PBE run on MgZnO2 in P3m1, -2% uniaxial strain along [0001] finished: strain energy = 1.376 meV/atom, longitudinal stress in uniaxial tension (+) or compression (−) = -1.536 GPa
PBE run on TiMg₂GeO₆ in R3 finished: average volume per atom = 11 A^3/atom
PBE+U run on Mn₂K₂CsF₇ in I4/mmm finished: enthalpy of formation = -3.0 eV atom⁻¹
PBE run on PdNiGe2 in P21/m, -0.5% biaxial strain in the (001) plane finished: distance from nickel to the furthest atom in its first coordination sphere = 2.948 angstrom, εzz (z normal to the (001) plane) = 0.615 %
r²SCAN run on Al₃Zr₃C₅ in P6₃/mmc, at 3 GPa finished: DOS near EF (about ±0.4 eV) = 0.085 states/eV per atom
SevenNet-0 (machine-learned potential) run on PbCa₂BaO in P4/mmm, -0.5% biaxial strain in the (100) plane finished: frequency of the lowest Γ-point optical mode (negative values denote imaginary frequencies) = 27.35 cm-1
PBE run on ordered In₀.₅Al₀.₅Sb in R3m finished: unit-cell parameter a = 4.545 angstrom, unit cell dimension c = 22.28 angstrom, density = 4.815 g cm⁻³, mean nearest-neighbor separation = 2.740 angstrom, shortest Sb–neighbor distance in the first coordination shell = 2.692 angstrom, distance from antimony to the furthest atom in its first coordination sphere = 2.867 angstrom
PBE run on HfAl₂SrO₆ in Imm2 finished: unit-cell parameter a = 5.377 angstrom, unit-cell parameter b = 7.509 angstrom, unit cell dimension c = 5.250 angstrom, density = 6.519 g cm⁻³, mean nearest-neighbor separation = 1.971 angstrom
PBEsol+D3(BJ) run on 8H-ZnS finished: calculated energy gap = 2.0 eV [experiment: band gap = 3.83 eV (8H)]
PBE run on elpasolite LaNaCs₂Cl₆ finished: calculated energy gap = 4.7 eV
CHGNet 0.3.0 (machine-learned potential) run on Co₆TiGe₃Si₃ in P3m1, -3% biaxial strain in the (0001) plane finished: average volume per atom = 12 A^3/atom
PET-OMAD-S (machine-learned potential) run on GaAlAs2 in P3m1 finished: enthalpy of formation = -0.4 eV atom⁻¹
PET-OMat-S (machine-learned potential) run on ordered Sc₀.₅Ga₀.₂₅Al₀.₂₅N in P3m1, at 3 GPa finished: average volume per atom = 13 A^3/atom
r2SCAN+rVV10 run on LaVO3 in Pnma, spins ferromagnetic finished: DOS near EF (about ±0.4 eV) = 0.442 states/eV per atom, spin polarisation of the electronic states near the Fermi level = 99.99 %, highest spin magnetic moment among all atomic sites = 1.822 Bohr magnetons [experiment: LaVO3 (distorted perovskite, Pnma): ordered moment = 1.3 μB (for V, neutron scattering)]
PBE run on In2GaAlS6 in Cm finished: density = 3.971 g cm⁻³, mean nearest-neighbor separation = 2.413 angstrom, unit-cell parameter a = 15.87 angstrom, unit-cell parameter b = 3.789 angstrom, unit cell dimension c = 7.392 angstrom, β (conventional cell) = 102.6 deg
PET-MAD-S 1.6 (machine-learned potential) run on GeSiAs₂O in Cc, -2.4% biaxial strain in the (100) plane finished: strain energy = 4.318 meV/atom, mean in-plane stress σ∥ (positive = tensile) = -1.458 GPa